Simulation summary

tetragonal Sn<sub>2</sub>Pt<sub>13</sub>Ir<sub>2</sub>Hf<sub>3</sub> (P4/mmm, No. 123) was studied in PBE, where its volume equals 16 Å3/atom. Within r2SCAN+U, triclinic Mn<sub>5</sub>As<sub>2</sub>F<sub>30</sub> (P-1, No. 2) is found to have a highest magnetic moment on any atom of 2.38 μB, a net magnetization of 0.00 T and an energy change from FM to the most stable non-FM ordering of -3 meV per magnetic atom. Experimentally, Zn2P2O7 (C2/c) has a volume of 10.96 Å³/atom (diffraction). Within HSE06, beta-Zn2P2O7 (C2/m) is found to have a volume of 11 Å3/atom. orthorhombic VBr<sub>2</sub>Cl (Fddd, No. 70) was studied in r2SCAN+U+rVV10, where its theoretical density equals 3.88 g/cm³ and its energy above the convex hull of competing phases equals 4 meV/atom. Within r2SCAN+rVV10, cadmoselite (cadmium selenide) is found to have a net magnetization of 0.0 μB/atom. In the lab, Cu2CdGeS4 (orthorhombic, Pmn21) shows a density of 4.6 g/cm³ (calculated from X-ray cell). Within PBE, Cu2CdGeS4 (I-42m) is found to have a theoretical density of 4.49 g/cm³ and a crystal binding energy relative to isolated atoms of 3.39 eV/atom. Within PBE0, orthorhombic NaPO<sub>2</sub>F<sub>2</sub> (Pnma, No. 62) is found to have a calculated band gap of 7.9 eV. Li5Mn2CoP2H4 (Fmmm) was studied in r²SCAN, where its volume equals 12 Å3/atom. Within PBE, orthorhombic TaAgRb<sub>2</sub>S<sub>4</sub> (Fddd, No. 70) is found to have a net magnetization of 0.0 μB/atom. monoclinic AuAgLa (C2/m, No. 12) was studied in r²SCAN, where its shear modulus equals 13 GPa and its Young's modulus equals 36 GPa. orthorhombic MnWSi (Cmcm, No. 63) was studied in r²SCAN, where its theoretical density equals 11.70 g/cm³, its energy above the convex hull of competing phases equals 4 meV/atom, its crystal binding energy relative to isolated atoms equals 5.55 eV/atom and its density of states at the Fermi level equals 0.57 per eV per atom. monoclinic CoMnGe<sub>2</sub> (P2<sub>1</sub>, No. 4) was studied in r²SCAN, where its formation energy from the elements equals 0.0 eV/atom. Measurements on ZrCl2 (phase not stated) find a formation enthalpy of -120 kcal/mol (single crystal, 298.15 K). Within r2SCAN+D3, 3R-zirconium dichloride (R3m, No. 160) is found to have a formation energy from the elements of -2.0 eV/atom. Within PBE, orthorhombic W<sub>2</sub>Mg<sub>3</sub>B<sub>10</sub> (Cmmm, No. 65) is found to have a formation energy from the elements of -0.3 eV/atom. Experiment gives CoCl2 (R-3m) a volume of 21.09 Å³/atom (diffraction). Within r2SCAN+rVV10, orthorhombic CoCl<sub>2</sub> (cobalt chloride) (Pnnm, No. 58) is found to have a volume of 19 Å3/atom. CuMoF6 (P-1) was studied in r2SCAN+U, where its highest magnetic moment on any atom equals 1.06 μB and its net magnetization equals 0.11 T.